DFT results

When trigonal In3 N1 (P3m1) is calculated with r²SCAN, the density ρ is 7.05 g/cm3, the atomisation energy per atom is 3.03 eV atom⁻¹ and the N(EF) is 0.21 per eV per atom.
We ran GGA-PBEsol on antifluorite dirhodium phosphide and found that its net magnetization is 0.00 μ_B/atom.
When CsFe3Mo2O11 (P321) is calculated with r²SCAN+U, the largest atom-resolved magnetic moment is 3.85 Bohr magnetons, the Js is 0.00 T and the energy advantage of parallel spin alignment over the best alternative arrangement is -188 meV per magnetic atom.
We ran HSEsol on YbHgO2 (P2/c) (remark: the magnetic order is undecided) and found that its largest atom-resolved magnetic moment is 0.97 Bohr magnetons, its Js is 0.00 T and its energy advantage of parallel spin alignment over the best alternative arrangement is 0.0 meV per magnetic atom.
We ran r²SCAN on beta-ytterbium orthoborate and found that its compression modulus is 152 GPa.
In the lab, SnWO4 (Pnna) shows a band gap of 1.7 eV (α, orthorhombic). When orthorhombic tin(II) tungstate (SnWO4) (Pnna) is calculated with G0W0 with the Bethe-Salpeter equation (from r²SCAN), the calculated optical energy gap from BSE on top of G0W0 is 2.36 eV, the lowest G₀W₀-BSE excitation energy at Q = 0 is 2.39 eV and the calculated exciton binding energy included in the optical gap is 0.35 eV.
Experiment gives ZrO2 (monoclinic, P21/c) a mean surface energy of 2.9 J/m² (surface enthalpy, hydrated surface, averaged over facets, calorimetry on nanoparticles). We ran r²SCAN on the (111) surface of ZrO2 (Pca21) and found that its surface formation energy is 1.35 J/m².
When tetragonal Os2 V1 (I41/amd) is calculated with r²SCAN, the density ρ is 17.22 g/cm3, the energy above the convex hull of competing phases is 98 meV/atom, the atomisation energy per atom is 7.10 eV atom⁻¹ and the N(EF) is 0.76 per eV per atom.
When Fe6GaGe (P-6m2) is calculated with r²SCAN, the largest atom-resolved magnetic moment is 2.66 Bohr magnetons, the Js is 1.81 T, the spin polarization ratio at the Fermi energy (absolute value) is 23 % and the energy advantage of parallel spin alignment over the best alternative arrangement is 61 meV per magnetic atom.
We ran r²SCAN on FeRe2N3 (P4/mmm) (no spin) and found that its shear modulus is 188 GPa and its Young's modulus of elasticity is 481 GPa.
We ran r²SCAN on a rhombohedral Al1 Hf2 Mn3(02-21) slab (R-3m) and found that its surface formation energy is 2.07 J/m².
We ran r²SCAN on rhombohedral O4 W1 Zn2 (R3m) (without spin polarization) and found that its heat of formation is -1.76 eV atom⁻¹.
When orthorhombic Mn5 O8 Zn3 (Pmc21) is calculated with r²SCAN+U, the density ρ is 4.88 g/cm3 and the energy above the convex hull of competing phases is 9 meV/atom.
We ran r²SCAN on tetragonal Co1 Ge1 Li1 (P4/nmm) and found that its mean atomic volume is 14.6 Å3/atom.
When FeMoF7 (Imma) is calculated with r²SCAN+U, the mean atomic volume is 15.4 Å3/atom.
When monoclinic At6 Cs2 Cu1 Ga1 (Cm) is calculated with HSE, the calculated bandgap is 1.15 eV.
When orthorhombic Ge1 La1 Mn4 Nd1 Si3 (Amm2) is calculated with r²SCAN (remark: 4f moments left out), the largest atom-resolved magnetic moment is 3.51 Bohr magnetons, the Js is 0.00 T, the spin polarization ratio at the Fermi energy (absolute value) is 0.00 % and the energy advantage of parallel spin alignment over the best alternative arrangement is -101 meV per magnetic atom.
When Ga1.5Fe0.5O3 (alloy, C2/m) is measured, the smallest direct gap is 3.68 eV (film, doped, optical transmission). We ran PBE0 on hexagonal Fe1 Ga3 O6 (P-6m2) and found that its calculated min. direct gap is 4.01 eV, its density ρ is 5.82 g/cm3 and its energy above the convex hull of competing phases is 108 meV/atom.
When rhombohedral Pt3 Se4 (R-3m) (without spin polarization) is calculated with r²SCAN+rVV10, the mean atomic volume is 20.0 Å3/atom.
When monoclinic Fe1 O4 Zr1 (P2/c) is calculated with r²SCAN+U, the largest atom-resolved magnetic moment is 3.28 Bohr magnetons, the Js is 0.00 T and the energy advantage of parallel spin alignment over the best alternative arrangement is -13 meV per magnetic atom.
When monoclinic F3 Li6 Mn2 O5 (Cc) is calculated with r²SCAN+U, the shear modulus is 73 GPa and the Young's modulus of elasticity is 175 GPa.
When SrZn3O4 (Pmn21) is calculated with r²SCAN, the heat of formation is -1.94 eV atom⁻¹.
When triclinic B1 Co1 O5 Ru1 (P-1) is calculated with r²SCAN+U, the largest atom-resolved magnetic moment is 2.45 Bohr magnetons, the Js is 0.00 T and the energy advantage of parallel spin alignment over the best alternative arrangement is -169 meV per magnetic atom.
We ran r²SCAN on Cd2Zn3O5 (P21) and found that its heat of formation is -1.45 eV atom⁻¹.